Formula; Symmetry; Case; Functional; Remark; Result; observed
I₄LiNa₂Tl; Cmmm, No. 65; +1% equibiaxial strain in (010), other strain components zero; PBEsol; -; "energy relative to the unstrained cell 0.834 meV/atom; mean in-plane stress, positive in tension 0.433 GPa"; -
AlAs₄BIn₂; Amm2, No. 38; -; PBEsol; -; volume 22.7 Å³ per atom; -
Cu₅InTe; P4/mmm, No. 123; -; PBEsol; -; "elastic constant C33 158.7 GPa; elastic constant C44 44.01 GPa; Poisson's ratio (Hill average) 0.357; longitudinal speed of sound in a polycrystal 4.208 km/s; transverse speed of sound in a polycrystal 1.985 km/s; elastic Debye temperature 266.8 K"; -
BaMnOS; P2₁/m, No. 11; biaxially strained by +1% in the (010) plane; AK13; -; net magnetic moment 0.00 μB per atom; -
ZnIn2S2Se2; C2; -; B1WC; -; calculated band gap 2.08 eV; -
Cd₃Ir₂; P3̄m1, No. 164; lattice parameters set to Ir₂In₃ values; r2SCAN; -; density of states within about 0.2 eV of the Fermi level 0.650 states/eV per atom; -
CN₂NbTa₂; Pm, No. 6; -; PBEsol; -; formation energy -0.99 eV per atom; -
Cu₂S₂Sr; P3̄m1, No. 164; -; HSE06; -; calculated smallest direct gap 2.166 eV; -
germania; Pna2₁, No. 33; -; r²SCAN+rVV10; -; volume 14.7 Å³ per atom; GeO2 (P42/mnm): volume 9.26 Å³/atom (diffraction)
B2 CoHf; Pm3̄m, No. 221; lattice parameters set to CoIn values; HSE06; -; "density of states within about 0.2 eV of the Fermi level 0.251 states/eV per atom; spin polarisation near the Fermi level 76.33 %; largest spin moment on one atom 1.745 μB"; -
Br₃FHNa₅; Cm, No. 8; -; PBEsol+D3(BJ); doubtful; hole mass (harmonic mean over directions) 3.863 m_e; -
Cd₄MgS₃Te₂; I4̄m2, No. 119; -; PBEsol; without LO-TO splitting; highest zone-center phonon frequency 302 cm⁻¹; -